| Formula | Space group | System | Method | Remark | Average volume per atom [Å³/atom] | experiment |
|---|---|---|---|---|---|---|
| tetragonal MgSnO2 | P4mm | at 2 GPa | PET-OMat-S+D3(BJ) (machine-learned potential) | - | 16 | - |
| β-Li3N | P63/mmc | - | RPBE+D3 | - | 8 | Li3N (P6/mmm): volume 11.36 Å³/atom (diffraction) |
| Ti7C3N4 | I4mm | - | GGA-PBEsol | - | 10 | - |
| rhombohedral YZnGaO4 | R3m | -0.8% biaxial strain in the (10-10) plane | GGA-PBEsol | - | 12 | - |
| Rb2CaH4 | I4/mmm | -1% biaxial strain in the (110) plane | PET-MAD-S 1.6 (machine-learned potential) | - | 21 | unstrained Rb2CaH4 (I4/mmm): volume 21.43 Å³/atom (diffraction) |
| orthorhombic MgZnHgTe3 | Imm2 | - | AM05 | - | 32 | - |
| rhombohedral V2CSi | R-3m | - | PET-OMAD-S (machine-learned potential) | - | 11 | - |
| trigonal CaAl2CGe | P3m1 | - | GGA-PBE | doubtful | 17 | - |